Computed values

Crystal, Symmetry, Case, lab value, Functional, Remark, ΔEf [eV/atom]
boron phosphide, P6₃/mmc, -, "BP (F-43m): formation enthalpy -115.5 kJ/mol, or -0.5984 eV/atom (298 K, fluorine combustion calorimetry)", PET-OMat-S (machine-learned potential), -, 0.81
Ga₂SbBr, P6̄m2, -, -, rev-vdW-DF2, -, -0.21
WMo₃Te₈, -, sheet, -, rev-vdW-DF2, doubtful: it includes the strain energy of another functional's geometry, -0.12
MoZrSe₄, P6̄m2, -, -, LDA, -, -0.89
InAlGa2S6, Cm, -, -, MACE-MPA-0 (machine-learned potential), -, -0.70
Co5B2Si, I4/mcm, -, -, GGA-PBE, -, -0.34
rhodium dioxide, Fm3̄m, -, "RhO2 (P42/mnm): formation enthalpy -245 kJ/mol (extrapolated from measurements at 850 to 1,050 K, at 298 K, from a solid-state electrochemical cell's emf)", LAK, doubtful: it includes the strain energy of another functional's geometry, -0.76
Fe₇Ca₂P₄, Pmn2₁, -, -, GGA-PBE, -, -0.58
AlSb, Immm, -, AlSb (F-43m): formation enthalpy -12.034 kcal/mol (298 K), MACE-MPA-0 (machine-learned potential), -, 0.07
GeSiO₄, I4̄m2, -, -, r²SCAN, doubtful: it includes the strain energy of another functional's geometry, -2.28
Pt₂GeSi, P2₁/m, -, -, GGA-PBE, doubtful: it includes the strain energy of another functional's geometry, -0.56
HfFeO₃, R3̄, -, -, r²SCAN, doubtful: it includes the strain energy of another functional's geometry, -2.68
Mg₃Si₂GeSb₆, P31m, -, -, MACE-MPA-0 (machine-learned potential), -, 0.03
HfZr2N3, P2/m, -, -, PBE+rVV10L, doubtful: it includes the strain energy of another functional's geometry, -1.87
PdCd2Al, Pm, -, -, GGA-PBEsol, -, -0.28
lithium metatitanate, Immm, -, Li2TiO3 (A): formation enthalpy -1670.7 kJ/mol (298 K), GGA-PBEsol, -, -2.73
Ru₂TaLi, Fm3̄m, -, -, GGA-PBE, -, -0.18
Al₂YB₃N₆, P6̄m2, -, -, r²SCAN, doubtful: it includes the strain energy of another functional's geometry, 0.28
CoTi, R3̄m, -, "CoTi (Pm-3m): formation enthalpy -82.6 kJ/mol (298 K, direct synthesis calorimetry)", rSCAN, doubtful: it includes the strain energy of another functional's geometry, 0.02
AlGaIn₂Sb₄, R3m, -, -, GGA-PBEsol, -, -0.07
PdIrSi₂, Pmc2₁, -, -, r²SCAN, doubtful: it includes the strain energy of another functional's geometry, -0.66
NbTa₃Se₁₀, Pm, -, -, GGA-PBEsol, -, -0.38
ZnPb₂F₆, I4/mmm, -, -, r²SCAN+rVV10, -, -2.60
Ga₃InO₆, Pc, -, -, SevenNet-0+D3(BJ) (machine-learned potential), -, -1.82